r²SCAN+D4 gives cubic NaGa3 intermetallic (Fm-3m) an atomic volume of 19 Å³/atom.
DFT (r2SCAN) predicts that CaCdBi4O12 (Pm) (remark: doubtful: the cell and its end members may not have kept one structure) has an alloy formation enthalpy from the Pmn21 parent compounds CaBi2O6 and CdBi2O6 of -0.034 meV per atom.
HSE03 predicts that a sheet of PtSeS has a valence band maximum below the vacuum level of 6.4 eV.
DFT (LDA) gives the (11-20) face of trigonal FeCoNi intermetallic (P3m1) (6.1 Å film) a near-Fermi-level density of states (DOS, window half-width ≈ 0.2 eV) of 1.271 states/eV per atom, a spin polarization near the Fermi level of -69.93 % and a highest spin moment of any atom of 2.996 μB.
Experiment gives RuAl (Pm-3m) a = 2.992 Å (diffraction). DFT-PBEsol gives CsCl-type ruthenium aluminide an a-axis length of 2.977 Å.
DFT (r2SCAN) gives a neutral V_Li center (site 2 of 2) in tetragonal Li3In intermetallic (I4/mmm) (32-atom cell, Li-rich) a defect formation energy of 1.0 eV.
DFT-PBEsol gives orthorhombic Rb4PCl (Pmn2_1) a lowest optical phonon frequency at Γ (imaginary shown as negative) of 29.14 cm⁻¹.
DFT-PBEsol gives Zn substituting for B in AlBN2 (P3m1) (under -1% of biaxial strain in the (0001) plane, 1 in 9) an a-axis length of 2.823 Å, a c-axis lattice parameter of 4.746 Å, an average bond length at the dopant site (4 nearest neighbors) of 1.969 Å and a relative change in mean atomic volume of 1.375 %.